CaPd5 in P6/mmm, -0.8% biaxial strain in the (0001) plane | r2SCAN | V/N: 17.7 Å3/atom; vs lab value: unstrained CaPd5 (P6/mmm): volume 16.15 Å³/atom (diffraction)
Ga5AlP6 in Cm, +2% biaxial strain parallel to (001) | PET-OMAD-S+D3(BJ) (machine-learned potential) | V/N: 20.2 Å3/atom
LaYAl2O6 in R32, -2.4% biaxial strain parallel to (0001) | PBE | V/N: 10.4 Å3/atom
Au2In3Sb in R3m, +2% biaxial strain parallel to (0001) | PBE | V/N: 25.9 Å3/atom
palladium ditelluride in Pbca | vdW-DF-cx | V/N: 24.6 Å3/atom; vs lab value: PdTe2 (P-3m1): volume 23.90 Å³/atom (113 K, diffraction)
NiCuIn in P3m1 | PBEsol | V/N: 14.6 Å3/atom
Sr2TiN2Br2 in I4/mmm, at p = 10 GPa | LDA | V/N: 16.6 Å3/atom
Hf3Co3Ge2Si in P2_1/m | PBE | V/N: 15.0 Å3/atom
ordered InP0.25As0.75 in Pmm2 | LDA | V/N: 26.6 Å3/atom
rock-salt TiC in Fm-3m | PBEsol | V/N: 9.9 Å3/atom; vs lab value: volume 10.13 Å³/atom (diffraction)
Cd2ZnTe3 in I-4m2, -2% biaxial strain in the (001) plane | MACE-MPA-0 (machine-learned potential) | V/N: 33.8 Å3/atom
ordered Ga0.25Al0.75Sb in P-4m2, at p = 8 GPa | LDA | V/N: 25.6 Å3/atom
ordered Hf0.5Zr0.5Mo2N3 in P3m1 | PET-OMat-S (machine-learned potential) | V/N: 10.7 Å3/atom
ordered Mg2Hf0.5Ti0.5Se4 in P222_1 | MACE-MPA-0+D3(BJ) (machine-learned potential) | V/N: 23.8 Å3/atom
AgCo2Ni in I4/mmm | PBE | V/N: 12.6 Å3/atom
scandium orthotantalate in Pnc2, +1.6% [001] uniaxial strain | PBEsol | V/N: 11.6 Å3/atom
CsAg4Se3 in P4/mmm | LDA | V/N: 23.3 Å3/atom
ordered In0.5Ga0.5Bi in P-4m2 | PBE | V/N: 36.8 Å3/atom
ordered Ge0.75Si0.25 in P6_3mc | PBE | V/N: 22.8 Å3/atom
ZrNiCu in P-62m, +0.75% [1-100] uniaxial strain | PET-OMAD-S (machine-learned potential) | V/N: 14.5 Å3/atom
Ga4P2AsSb in Amm2, +1.5% uniaxial strain along [100] | r2SCAN | V/N: 23.1 Å3/atom
Cs2SiF6 in Fm-3m, at 5 GPa | PBEsol | V/N: 16.3 Å3/atom; vs lab value: Cs2SiF6 (Fm-3m) at ambient pressure: volume 19.52 Å³/atom (diffraction)
ordered In0.75Ga0.25P in Cm | PBE | V/N: 25.0 Å3/atom
tin monocarbide in R3m, -0.75% biaxial strain parallel to (0001) | PET-MAD-S 1.6+D3(BJ) (machine-learned potential) | V/N: 15.7 Å3/atom
ordered Hf0.5Zr0.5O2 in Pmmn | r²SCAN+D3(BJ)-ATM | V/N: 11.1 Å3/atom
gallium monoarsenide | PW91 | V/N: 23.7 Å3/atom; vs lab value: volume 22.59 Å³/atom (diffraction)
cesium thallium trichloride in Fm-3m, +1% [110] uniaxial strain | PBEsol | V/N: 33.6 Å3/atom
2H-zinc monosulfide | PBE+D3(BJ) | V/N: 19.6 Å3/atom; vs lab value: volume 19.81 Å³/atom (diffraction)
Hg4Sb in R-3m, at p = 3 GPa | PBEsol | V/N: 22.9 Å3/atom
HfTa in Cmmm | PET-OMAD-S (machine-learned potential) | V/N: 19.2 Å3/atom
Li2LuInO4 in I-4m2 | PBE | V/N: 11.6 Å3/atom
ordered InAs0.5Sb0.5 in P3m1 | PBEsol | V/N: 31.4 Å3/atom